Simulation summary

With HSE, we obtain for cubic CsKS in F4̄3m a calculated band-gap energy of 2.9 eV. Calculations on orthorhombic FrPdH₂ in Cmcm with HISS yield a calculated band-gap energy of 0.0 eV. Calculations on tetragonal Hg₂SiGeP₄ in I4̄ with SCAN0 yield a calculated band-gap energy of 2.4 eV. Calculations on Ba4ZnO5 in I4 with HSE yield a calculated band-gap energy of 3.8 eV. With PBEsol+DMFT, we obtain for rhombohedral TaIrRhAl in R3m a calculated band-gap energy of 0.0 eV. With LDA, we obtain for cubic MgZrIrTl in F4̄3m (on the lattice of MgZrIrAl) a calculated band-gap energy of 0.9 eV. In the lab, BiInSe3 (alloy, R-3m) shows a band gap of 0.85 eV (film, optical). Calculations on BiInSe3 in R3m (at 3 GPa) with HSE06+D3(BJ) yield a calculated band-gap energy of 0.9 eV. With revTPSS, we obtain for InAl3Se4 in P63mc (at 3 GPa) a calculated band-gap energy of 0.9 eV.